Calculated properties

orthorhombic MgNb2O5 (magnesium niobium oxide) (space group Cmcm); HSE06; calculated E_gap: 1.1 eV
orthorhombic V-Mn-Co compound V6MnCo (space group Cmmm), at p = 5 GPa; HSE06; calculated E_gap: 0.0 eV
ScAgZn6 (space group Cmmm), P4/mmm order; r2SCAN; calculated E_gap: 0.0 eV
orthorhombic Ba-Au compound BaAu (space group Pnma); BEEF-vdW; calculated E_gap: 0.0 eV
monoclinic Ca2Pb3O8 (calcium lead oxide) (space group C2/m); PBEsol; calculated E_gap: 1.2 eV
AlGaN2 (space group P3m1), +2.4% uniaxial strain along [0001], other dimensions held; GW (G₀W₀@PBE); calculated E_gap: 4.0 eV
orthorhombic Na2TlInBr4 (sodium thallium indium bromide) (space group Imma); HSE06; calculated E_gap: 3.2 eV
ZnTe (space group P63mc), +2% biaxial strain in the (0001) plane, other dimensions held; AM05; calculated E_gap: 1.1 eV; vs experiment: unstrained ZnTe (cubic, F-43m): band gap = 2.26 eV (300 K)
Pt4MgGa5 (space group Cm), +2% uniaxial strain along [001]; HSE06; calculated E_gap: 0.0 eV
rhombohedral In2ZnGeO6 (space group R3); HSE06; calculated E_gap: 3.3 eV
orthorhombic CsLaCdTe3 (cesium lanthanum cadmium telluride) (space group Cmcm); HSE06; calculated E_gap: 2.5 eV
body-centered cubic tin; r2SCAN; calculated E_gap: 0.0 eV; vs experiment: Sn (Fd-3m): band gap = 0 eV (at an unstated temperature)
monoclinic C3H6MoN2O6 (space group P2_1/m); DD-RSH-CAM; calculated E_gap: 6.0 eV
cubic Pb3CdS4 (lead cadmium sulfide) (space group P-43m); evGW0@PBEsol; calculated E_gap: 1.5 eV
Sc6SeTe8 (space group P3m1); CAM-B3LYP; calculated E_gap: 3.7 eV
monoclinic Ga4Se3S (space group Cm), 44% unlike-species pairs, Cm ordering; TM; calculated E_gap: 1.4 eV
monoclinic In2TaNbO8 (indium tantalum niobium oxide) (space group P2); WC; calculated E_gap: 3.3 eV
V7Cu (space group I4/mmm); OFR2; calculated E_gap: 0.0 eV
tetragonal W-Zn compound WZn7 (space group I4/mmm); v2-sregTM; calculated E_gap: 0.0 eV
cubic Y-Ir-Pb compound Y4Ir7Pb6 (space group Im-3m), +1% uniaxial deformation along [001]; OFR2; calculated E_gap: 0.0 eV
monoclinic Mo-W compound MoW6 (space group C2/m), at p = 3 GPa; optB88-vdW; calculated E_gap: 0.0 eV
hexagonal strontium digallide (space group P6/mmm), +1.5% uniaxial deformation along [1-100]; PBEsol; calculated E_gap: 0.0 eV
monoclinic BiNi2SbAs2 (space group P2_1), using the Pt2BiSbAs2 cell parameters; HSE06; calculated E_gap: 0.0 eV
tetragonal Fe-Co-Pt-Ni compound FeCo3Pt2Ni2 (space group P-4m2), at p = 4 GPa; PBEsol; calculated E_gap: 0.0 eV
tetragonal RaCrS2 (radium chromium sulfide) (space group P4/nmm), +4.5% equibiaxial strain in (001), other strain components zero; HSE06 (remark: doubtful); calculated E_gap: 0.9 eV
orthorhombic Ti-Fe compound Ti5Fe3 (space group Cmmm); LDA; calculated E_gap: 0.0 eV
orthorhombic Zn4SnS3Se2 (space group Imm2); HSE06; calculated E_gap: 1.4 eV
rhombohedral Ge6SnTe8 (space group R-3), shear strain of +0.75% between the [11-20] and [0001] directions; HSE06; calculated E_gap: 0.2 eV
rhombohedral YIn5AlN7 (yttrium indium aluminum nitride) (space group R3m), under biaxial strain of +2% in the (0001) plane; MGGAC; calculated E_gap: 1.2 eV
ZrSnTe4 (space group Cmc21), at 1.5 GPa; HSE06; calculated E_gap: 0.5 eV
orthorhombic Hf-Sc-Cu-Au compound Hf2Sc4CuAu (space group Pmmm), shear strain of +4.5% between the [010] and [001] directions; PBEsol; calculated E_gap: 0.0 eV
Cd2Zn4S5Te (space group P3), -4.5% biaxial strain in the (0001) plane; r2SCAN0; calculated E_gap: 3.5 eV